HSE06@PBE gives alpha-Al2O3 (space group R-3c) (under biaxial strain of -1.2% in the (0001) plane) a theoretical bandgap energy of 7.95 eV. In the lab, unstrained Al2O3 (α, R-3c) shows a band gap of 8.8 eV (300 K).

DFT (PBEsol) predicts that Sr2RuSnO6 (space group P4/mmm) has a theoretical bandgap energy of 0.00 eV.

GW (G₀W₀@PBE) predicts that Ge1 Mg1 N2 (space group P3m1) (-1.5% uniaxial deformation along [0001]) has a theoretical Eg^dir of 1.343 eV. As measured, Ge1 Mg1 N2 (Pna21) has a band gap of 4.28 eV (film, optical transmittance).

SevenNet-l3i5 (machine-learned potential) predicts that Ce1 Ge2 Lu1 Mg1 (space group Cmmm) has a mean atomic volume of 22.7 Å3/atom.